Task: estimate the DFT (r2SCAN) result for Rb2NbMnF6 (space group Fm-3m) (remark: without LO-TO splitting).
Answer: maximum zone-center phonon frequency (no LO-TO splitting) 501 cm^-1

Experiment gives HfNCl (R-3m) a highest zone-centre phonon of 633 cm⁻¹ (Raman spectroscopy).
Q: What does DFT (PBEsol) give for HfNCl (space group R3̄m) (remark: without LO-TO splitting)?
A: The maximum zone-center phonon frequency (no LO-TO splitting) is 627 cm^-1.

Task: estimate the hybrid DFT (HSE06) result for Ru2Al3 (space group I4/mmm) (remark: without LO-TO splitting).
Answer: maximum zone-center phonon frequency (no LO-TO splitting) 420 cm^-1

Q: What does SevenNet-0 (machine-learned potential) give for CaY₂Cu (space group P4/mmm) (remark: without LO-TO splitting)?
A: The maximum zone-center phonon frequency (no LO-TO splitting) is 136 cm^-1.